Formula  Space group  Functional  Remark  Result  experiment
LiMn2O2(SO4)2  P1, triclinic  HSE06  -  calculated min. direct gap 1.65 eV  -
KNaPa2S5  I4/mcm, tetragonal  HSE06  -  calculated min. direct gap 0.83 eV  -
half-Heusler TaIrSn  -  HSE06  -  calculated min. direct gap 2.33 eV; calculated SOC-corrected band gap 1.54 eV; calculated SOC-corrected minimum direct gap 2.34 eV  smallest direct gap = 2.4 eV (powder, diffuse reflectance), optical gap = 2.4 eV (diffuse reflectance)
Cs2Ba2PuO6  C2/m, monoclinic  HSE06  -  calculated min. direct gap 2.67 eV  -
K7BiO2  Cmmm  r²SCAN+rVV10  -  calculated min. direct gap 0.07 eV; calculated SOC-corrected band gap 0.05 eV  -
Cs2LiGaP2  Ibam, orthorhombic  HSE06  -  calculated min. direct gap 2.08 eV; calculated SOC-corrected band gap 2.04 eV  -
SrSO4  P21/c  HSE06  -  calculated min. direct gap 8.02 eV; calculated SOC-corrected band gap 8.02 eV  -
NdBi2O4Br  P4/mmm, tetragonal  HSE06  4f levels left out  calculated min. direct gap 2.81 eV; calculated SOC-corrected band gap 1.97 eV; calculated SOC-corrected minimum direct gap 2.67 eV  -